AuNiAg₂ (P4/mmm, no. 123) (P = 1.5 GPa) was studied in HISS+SOC (remark: doubtful: the average over energy may be far from the value at the Fermi level itself, and can even change the other way), where its N(E) within ~0.2 eV of E_F equals 0.297 states/eV per atom.

elemental iron (Fm3̄m, no. 225) (uniaxial strain ε = +1.5% along [111]) was studied in EAM (force field), where its mean atomic volume equals 12.3 Å3/atom. In experiments on unstrained Fe (Fm-3m), the volume is 11.58 Å³/atom (diffraction).

NbBaB₄ (P6/mmm, no. 191) was studied in RPA@r2SCAN (remark: doubtful: it includes the strain energy of another functional's geometry), where its formation enthalpy equals -0.33 eV/atom.

Within PET-OMat-S (machine-learned potential), Sn₄Rh₅CoSc₄ (Pm, no. 6) is found to have a mean atomic volume of 18.3 Å3/atom.

Within optPBE-vdW, V₅Se₂ (I4/mmm, no. 139) (lattice parameters set to Nb₅Se₂ values) is found to have a calculated band gap of 0.00 eV.

Within PET-OMat-S (machine-learned potential), In₂Os₂LaB (P4/mmm, no. 123) is found to have a mean atomic volume of 19.1 Å3/atom.

C₁₀H₁₀O₄Se₂ (P1̄, no. 2) was studied in MVS, where its hole effective mass (harmonic mean over directions) equals 1.499 m0.

Within r2SCAN, zinc tin antimonide (I4̄2d, no. 122) (uniaxial strain ε = +1.5% along [100]) is found to have a strain energy of 1.075 meV/atom and an applied uniaxial stress (σ > 0 for tension) of 0.741 GPa.

Pt₃TeS₃Se₂ (P3m1, no. 156) was studied in HSE06+D3(BJ) (remark: doubtful: it includes the strain energy of another functional's geometry), where its formation enthalpy equals -0.45 eV/atom.

Within MS-B86bl, Mn3CuAl4 (Pmmm) (+2.4% biaxial strain in the (001) plane, other dimensions held) is found to have a magnetic moment of 0.94 μB per atom.

Within LAK, ordered Nb₃Al₀.₅Ga₀.₅ (Amm2, no. 38) is found to have a N(E) within ~0.2 eV of E_F of 0.490 states/eV per atom.

Within r2SCAN, ordered W₀.₇₅Mo₀.₂₅O₃ (Pmmm, no. 47) (+1.6% (010) biaxial strain) is found to have a mean atomic volume of 14.0 Å3/atom.

Within PET-OMat-S+D3(BJ) (machine-learned potential), C₃S₈ (P1̄, no. 2) is found to have a formation enthalpy of 0.11 eV/atom.

Within SevenNet-0 (machine-learned potential), NiCuNaSe₂ (Cm, no. 8) is found to have a mean atomic volume of 19.3 Å3/atom.

Ti3VNi4 (P4/mmm) was studied in MACE-MPA-0 (machine-learned potential) (remark: without LO-TO splitting), where its top zone-centre optical mode equals 272 cm^-1.

In₂IrBa (Cmcm, no. 63) (P = 2 GPa) was studied in revTPSS, where its calculated band gap equals 0.00 eV.

Within r2SCAN, InZr₂N (R3m, no. 160) is found to have a calculated density of 7.382 g cm⁻³, an average nearest-neighbour interatomic distance of 2.484 angstrom, a unit-cell edge length a of 3.285 angstrom, a unit-cell parameter c of 22.47 angstrom and an avg. NN distance at the Zr site (3 neighbors) of 2.275 angstrom. Measurements on InZr2N (hexagonal, P63/mmc) find a density of 7.53 g/cm³ (X-ray density).

Within PBEsol, Ga₄CoIrSc₂ (Amm2, no. 38) (+2% (001) biaxial strain) is found to have a calculated band gap of 0.00 eV.

ScYSe (P4/nmm, no. 129) (-0.8% (001) biaxial strain) was studied in LDA, where its N(E) within ~0.2 eV of E_F equals 0.826 states/eV per atom.

Within r2SCAN, Al₄Pd₅Mg (P4/mmm, no. 123) (-1% (100) biaxial strain) is found to have a mean atomic volume of 14.5 Å3/atom.

HgZn₂SSe₂ (Cmc2₁, no. 36) was studied in PBEsol, where its calculated density equals 6.205 g cm⁻³, its average nearest-neighbour interatomic distance equals 2.397 angstrom, its unit-cell edge length a equals 12.03 angstrom, its lattice parameter b equals 6.996 angstrom, its unit-cell parameter c equals 6.631 angstrom and its avg. NN distance at the Zn site (4 neighbors) equals 2.413 angstrom.

Within r2SCAN, Ag4Hf2Se5S (Pm) (remark: doubtful) is found to have a hole effective mass (harmonic mean over directions) of 0.552 m0.

stannic sulfide (P6̄m2, no. 187) was studied in HSE06+D3(BJ), where its strong-absorption edge at α = 10 × 10⁴ cm⁻¹ equals 3.196 eV, its reflectivity at 589 nm equals 21.35 %, its n at 589 nm equals 2.717, its imaginary part of the refractive index at 589 nm equals 0.028, its n at 193 nm equals 2.943 and its imaginary part of the refractive index at 193 nm equals 2.210. In experiments on SnS2 (P-3m1), the refractive index is 2.16 (along c).

Ag3P11 (Cm) (-3% biaxial strain in the (001) plane) was studied in r2SCAN, where its unit-cell edge length a equals 12.63 angstrom, its lattice parameter b equals 7.347 angstrom, its unit-cell parameter c equals 6.708 angstrom, its calculated density equals 3.993 g cm⁻³, its average nearest-neighbour interatomic distance equals 2.237 angstrom and its minimum first-shell distance around Ag equals 2.456 angstrom. When unstrained Ag3P11 (monoclinic, Cm) is measured, the density is 3.88 g/cm³ (X-ray density, X-ray diffraction).

Within LAK, Ni₇Co₂Mn₃ (Pmmm, no. 47) (remark: doubtful: it includes the strain energy of another functional's geometry) is found to have a formation enthalpy of -0.07 eV/atom.

BeCu2PbSe4 (C2) was studied in r2SCAN, where its calculated density equals 6.123 g cm⁻³ and its average nearest-neighbour interatomic distance equals 2.356 angstrom.

Sr2Au3AlGa4 (P-4m2) was studied in r2SCAN, where its N(E) within ~0.2 eV of E_F equals 0.396 states/eV per atom.

Within PBEsol+DMFT, body-centered cubic columbium is found to have a largest lasting magnetic moment of any d shell in the paramagnetic regime of 0.164 μB, a maximum instantaneous local moment of a d shell of 1.746 μB and a quasiparticle mass enhancement factor m*/m_b of 1.126.

Within LAK, ZrHf₂GeO₈ (P4̄2m, no. 111) (remark: doubtful) is found to have a hole effective mass (harmonic mean over directions) of 3.195 m0.

Within r2SCAN, Ga₃Cd (Cmmm, no. 65) is found to have a first-shell Ga bond distance (max.) of 3.152 angstrom.

Al₂Mg₃Co₆Si (Immm, no. 71) (P = 3 GPa) was studied in PBEsol, where its mean atomic volume equals 11.6 Å3/atom.

Within HSE06+D3(BJ), W₃TaSSe₇ (P3m1, no. 156) is found to have a N(E) within ~0.4 eV of E_F of 0.144 states/eV per atom.